1. Ga1 In1 N2 [R3m]: DFT (PBEsol) elastic Debye temperature 456.6 K
2. Li4 S1 Se1 [R-3m], superlattice with 1/1 periodicity: DFT (PBE) elastic Debye temperature 457.4 K
3. Cl3 H1 Na4 [Pm-3m]: DFT (PBE) elastic Debye temperature 326.5 K
4. B1 Ga1 P2 [P3m1], biaxially strained by -2% in the (0001) plane: DFT (PBEsol) elastic Debye temperature 604.7 K
5. Mo1 Ta1 W2 [P4/mmm]: DFT (PBEsol) elastic Debye temperature 364.1 K
6. Al2ScInN4 [R-3m]: DFT (PBEsol) elastic Debye temperature 787.8 K
7. hexagonal MgB2: DFT (PBEsol) elastic Debye temperature 1044 K [experiment: Debye temperature = 920 K (calorimetric, effective value from 300 K specific heat)]
8. Mo2AsSb [P-6m2]: DFT (r2SCAN) elastic Debye temperature 415.9 K
9. ZrWN [P3m1], on the lattice of ZrWC: DFT (PBEsol) elastic Debye temperature 421.3 K
10. PbTiO3 [P4mm]: DFT (PBEsol) elastic Debye temperature 347.5 K [experiment: Debye temperature = 337 K (polycrystal, calorimetric, specific heat)]
11. WNb3 [P4/mmm]: PW91 elastic Debye temperature 244.9 K
12. C2 Mo1 Si1 [R3m]: DFT (PBEsol) elastic Debye temperature 632.5 K
13. Os [P63/mmc]: DFT (PBE) elastic Debye temperature 466.1 K [experiment: Debye temperature = 500 K (hexagonal)]
14. Al2 Rh1 Ti1 [P3m1]: DFT (r2SCAN) elastic Debye temperature 444.9 K
15. Ag1 Cu2 Rh1 [P3m1]: DFT (PBEsol) elastic Debye temperature 336.1 K
16. C2 Ti1 V1 [P4/mmm]: DFT (PBEsol) elastic Debye temperature 982.9 K
17. Al1 Ba1 H1 Si1 [Cm]: DFT (PBEsol) elastic Debye temperature 389.6 K
18. Al2 Cu1 Ti1 [P4/mmm]: DFT (PBEsol) elastic Debye temperature 530.6 K
19. H1 I3 K4 [Pm-3m]: PET-OMAD-S (machine-learned potential) elastic Debye temperature 151.2 K
20. Ga1 Sb1, -1% [001] uniaxial strain: DFT (PBEsol) elastic Debye temperature 255.3 K [experiment: unstrained Ga1 Sb1 (F-43m): Debye temperature = 266 K (referred to 0 K)]
21. WCu2Pt [P4/mmm]: DFT (PBEsol) elastic Debye temperature 215.6 K
22. Mo2CGe [P-6m2]: DFT (PBEsol) elastic Debye temperature 581.6 K
23. matlockite-type BaFCl [P4/nmm]: DFT (PBEsol) elastic Debye temperature 245.5 K
24. C2 Ta1 Ti1 [P4/mmm]: DFT-LDA elastic Debye temperature 732.0 K
25. 2H-Si: DFT (PBEsol) elastic Debye temperature 618.8 K [experiment: Si (phase not stated): Debye temperature = 645 K (low-temperature value)]
26. Al1 As1 Ga2 P2 [Cm]: PET-OMat-S+D3(BJ) (machine-learned potential) elastic Debye temperature 404.9 K
27. Li3As [P63/mmc]: DFT (PBEsol) elastic Debye temperature 462.1 K
28. Ag1 Cl4 K3 [Pm-3m]: PET-OMAD-S (machine-learned potential) elastic Debye temperature 220.8 K
29. chalcopyrite LiGaSe2: DFT-LDA elastic Debye temperature 238.3 K
30. Ca1 S2 Sr1 [P4/mmm]: DFT-LDA elastic Debye temperature 398.0 K
31. Ag1 Al1 Cu1 Ti1 [P4mm]: DFT (PBEsol) elastic Debye temperature 372.9 K
32. hexagonal ZnS: DFT (PBEsol) elastic Debye temperature 352.6 K [experiment: ZnS (zinc blende, F-43m): Debye temperature = 329 K (from elastic constants)]